Simulation summary

[DFT (r2SCAN)] Pb6SiO8 (F-43m): calculated E_gap = 2.61 eV
[DFT-PBEsol] GaAl2P3 (P3m1), at a pressure of 1 GPa: calculated E_gap = 1.40 eV
[PBEsol+DMFT] BaTiP2S8 (P-3), (0001) in-plane biaxial strain of +1.5%: calculated E_gap = 0.88 eV
[hybrid DFT (HSE06)] SrCuF4 (I4/mcm): calculated E_gap = 5.26 eV
[HSE03] ZrTa2Rh9 (P-3m1), ε_[11-20] = +1%, uniaxial: calculated E_gap = 0.00 eV
[vdW-DF2] AgGe2P3 (Cm): calculated E_gap = 0.00 eV
[vdW-DF3-opt2] Ge7Si3 (Imm2): calculated E_gap = 0.38 eV
[rev-vdW-DF2] PtPd2 (Cmcm): calculated E_gap = 0.00 eV
[HSE12] Zn7P (Fm-3m), cell parameters taken from Cu7P: calculated E_gap = 0.00 eV
[r2SCAN+rVV10] Sn3HfO8 (Immm): calculated E_gap = 2.47 eV
[hybrid DFT (HSE06)] TaRh2Al (P4/mmm): calculated E_gap = 0.00 eV
[OFR2] AuIn3P2Se2 (P-4m2), cell parameters taken from AgIn3P2Se2: calculated E_gap = 0.00 eV
[rev-vdW-DF2] Mg6In2N (Fm-3m): calculated E_gap = 0.00 eV
[r2SCAN+SOC] AuAg4 (I4/m): calculated E_gap = 0.00 eV
[r2SCAN-L] Sn2GeSi (Pmm2): calculated E_gap = 0.00 eV
[CAM-B3LYP] Hf2SSe3 (P-1): calculated E_gap = 3.71 eV; vs experiment: Hf2SSe3 (alloy, P-3m1): band gap = 1.35 eV (300 K, optical absorption edge)
[DFT (r2SCAN)] NaPt2Se3 (R-3m): calculated E_gap = 0.88 eV
[hybrid DFT (HSE06)] TiTa2AlC2 (P63/mmc), cell parameters taken from TiMo2AlC2: calculated E_gap = 0.00 eV
[DFT (LDA)] delafossite CuAlO2 (R-3m): calculated E_gap = 2.15 eV
[hybrid DFT (HSE06)] ZrCuSn (P63mc), (0001) in-plane biaxial strain of +0.5%: calculated E_gap = 0.00 eV
[MS-B86bl] SnO2 (Pnma): calculated E_gap = 1.28 eV; vs experiment: SnO2 (rutile, P42/mnm): band gap = 3.8 eV (powder, UV-vis-NIR diffuse reflectance)
[AM05] orthorhombic LaTaO4, ε_[010] = +2%, uniaxial: calculated E_gap = 3.36 eV
[hybrid DFT (HSE06)] rhombohedral perovskite KNbO3, ε_[11-20] = +4.5%, uniaxial: calculated E_gap = 3.72 eV
[HSE03+SOC] HfWGe2Si2 (P4mm): calculated E_gap = 0.00 eV
[HISS] Mo2SSe2Te (Pm), (001) in-plane biaxial strain of -2%: calculated E_gap = 1.51 eV
[HSEsol] BaAu2Si2 (Fmmm): calculated E_gap = 0.00 eV
[vdW-DF-cx] AuLiCuPSe4 (I-4), ε_[001] = +0.5%, uniaxial: calculated E_gap = 0.44 eV
[hybrid DFT (HSE06)] Cd4SSe3 (P-4m2): calculated E_gap = 1.37 eV
[DFT-PBEsol] NaHg2GaTe4 (I-42m) (remark: doubtful: the gap is so narrow that the bands may be crossed or inverted): calculated E_gap = 0.14 eV
[HSEsol] ZrSi (F-43m): calculated E_gap = 0.38 eV; vs experiment: ZrSi (B27, Pnma): band gap = 0 eV (metallic, no gap)
[hybrid DFT (HSE06)] Zr5MoN6 (P-6m2): calculated E_gap = 0.00 eV
[DFT-PBEsol] MgVN2 (R-3m): calculated E_gap = 0.00 eV